1. W3ZrS4Se4 [P-6m2, No. 187], -1.2% biaxial strain in the (0001) plane: PBE+D3(BJ) volume 19.1 Å³/atom
2. ordered Ge0.75Si0.25 [Pmn2_1, No. 31], +1.5% uniaxial strain along [001]: GFN1-xTB (tight binding) ΔE vs. the undeformed cell 1.642 meV per atom, axial stress under uniaxial loading (tensile positive) 1.480 GPa
3. NbS2, sheet: WC density of states N(E) averaged over approximately EF ± 0.2 eV 0.620 states/eV per atom
4. Ag4CuNiIn2 [Pmm2, No. 25]: GGA-PBE volume 17.2 Å³/atom
5. BaWO3 [Pm-3m]: r²SCAN density of states N(E) averaged over approximately EF ± 0.2 eV 0.337 states/eV per atom
6. WMoGeSi3 [P4mm], +1.2% biaxial strain in the (001) plane: GGA-PBE strain perpendicular to the (001) plane -0.456 %
7. NbWS3Se [C2/m, No. 12], +1.5% biaxial strain in the (100) plane, other dimensions held: GFN1-xTB (tight binding) (remark: doubtful: the cells may differ in a second way, such as a distortion that only some of them made, so their differences needn't come from the stated change) density of states N(E) averaged over approximately EF ± 0.4 eV 0.564 states/eV per atom, ΔE vs. the undeformed cell 3.895 meV per atom
8. Ag3Cl2Br [Immm, No. 71]: GFN1-xTB (tight binding) average electron effective mass 0.70 m_e
9. ilmenite-type magnesium metagermanate: SevenNet-l3i5+D3(BJ) (machine-learned potential) volume 9.9 Å³/atom [experiment: volume 9.67 Å³/atom (diffraction)]
10. iron diantimonide [Pnnm, No. 58], -0.75% biaxial strain in the (010) plane: GGA-PBE (remark: doubtful) density of states N(E) averaged over approximately EF ± 0.2 eV 0.459 states/eV per atom
11. strontium lanthanum aluminate [I4mm, No. 107]: GW (G0W0@PBE) calculated energy band gap 5.09 eV
12. CdZnIn4O8 [F-43m, No. 216]: GGA-PBEsol (remark: doubtful) static εr 11.4
13. trigonal Se [P3121]: LDA (remark: doubtful: it includes the strain energy of another functional's geometry) ΔE (vs. C2/m phase) -44.23 meV per atom
14. Au2CuIn [Pmmm, No. 47]: rev-vdW-DF2 volume 17.1 Å³/atom
15. ZB indium phosphide, +1% biaxial strain in the (001) plane: PET-OMat-S+D3(BJ) (machine-learned potential) ΔE vs. the undeformed cell 1.223 meV per atom, half-trace of the in-plane stress tensor (compression negative) 0.774 GPa
16. CuPbH3 [Pm-3m, No. 221]: GGA-PBE density of states N(E) averaged over approximately EF ± 0.2 eV 0.207 states/eV per atom